RhTe (F-43m, No. 216) by PET-OMAD-S (machine-learned potential) -> B$_0$ 103 GPa
SnC$_7$ (P-43m, No. 215) by PBEsol -> B$_0$ 284 GPa
ordered Mg$_{0.5}$Zn$_{0.5}$HfO$_3$ (R3, No. 146) by MACE-MPA-0 (machine-learned potential) -> B$_0$ 149 GPa
InGaNAs (R3m, No. 160) by MACE-MPA-0 (machine-learned potential) -> B$_0$ 73 GPa
3C-Ag by GFN1-xTB (tight binding) -> B$_0$ 113 GPa; vs lab value: bulk modulus 103 GPa (isotropic)
TiSiC$_2$ (P6$_3$mc, No. 186) by PET-OMat-S (machine-learned potential) -> B$_0$ 173 GPa
ordered AlP$_{0.75}$Sb$_{0.25}$ (Amm2, No. 38), lattice parameters set to Al$_4$P$_3$As values by PBE -> B$_0$ 93 GPa
Al$_2$InN$_3$ (P-3m1, No. 164) by PET-OMat-S (machine-learned potential) -> B$_0$ 200 GPa
ordered In$_{0.5}$Ga$_{0.5}$Se (R3m, No. 160) by LDA -> B$_0$ 30 GPa
MgZrAgTl (F-43m) by PET-OMat-S (machine-learned potential) -> B$_0$ 74 GPa
rock-salt GaAs (Fm-3m) by PW91 -> B$_0$ 73 GPa; vs lab value: GaAs (F-43m): bulk modulus 74.8 GPa
In3As2Sb (Imm2) by PBEsol -> B$_0$ 51 GPa
CsRbSnI$_6$ (F-43m, No. 216) by PET-OMat-S (machine-learned potential) -> B$_0$ 10 GPa
InAlPSb (P3m1), on the lattice of InAlAsSb by PET-OMat-S (machine-learned potential) -> B$_0$ 40 GPa
CaY$_6$Li (P-6m2, No. 187) by PBE -> B$_0$ 31 GPa
ScOH (Fddd, No. 70) by MACE-MPA-0 (machine-learned potential) -> B$_0$ 120 GPa
Mg$_2$Zn$_4$S$_5$Se (P3m1, No. 156) by PET-OMat-S (machine-learned potential) -> B$_0$ 60 GPa
YRuBi (F-43m, No. 216) by vdW-DF2 -> B$_0$ 72 GPa
VNbS$_4$ (Pmma, No. 51) by PBE -> B$_0$ 32 GPa
Bi2Te2ClI (P3m1) by PET-OMAD-S+D3(BJ) (machine-learned potential) -> B$_0$ 29 GPa
RhCu$_3$ (R-3m, No. 166) by PET-OMat-S (machine-learned potential) -> B$_0$ 164 GPa
Mg2Ag3In3 (P-6m2) by PET-OMat-S (machine-learned potential) -> B$_0$ 51 GPa
In2GaAlSe6 (P-6m2) by PBE -> B$_0$ 57 GPa
InScO3 (P63/mmc) by PBEsol -> B$_0$ 165 GPa
InAlSb2 (P3m1) by CHGNet 0.3.0 (machine-learned potential) -> B$_0$ 30 GPa
CsRbFCl (P4mm, No. 99) by vdW-DF-cx -> B$_0$ 17 GPa
ReNiP (P-62m, No. 189) by PET-OMat-S (machine-learned potential) -> B$_0$ 256 GPa
ordered Cd$_{0.75}$Zn$_{0.25}$S (P-43m, No. 215) by CHGNet 0.3.0 (machine-learned potential) -> B$_0$ 53 GPa
ordered GeS$_{0.5}$Se$_{0.5}$ (R-3m, No. 166) by rev-vdW-DF2 -> B$_0$ 63 GPa
TiWCoAl$_5$ (P4/mmm, No. 123) by PBE -> B$_0$ 139 GPa
ordered Cd$_{0.75}$Mg$_{0.25}$Se$_{0.75}$Te$_{0.25}$ (P3m1, No. 156) by PET-OMAD-S (machine-learned potential) -> B$_0$ 46 GPa
cubic perovskite CaNbO3 (Pm-3m) by PBE -> B$_0$ 178 GPa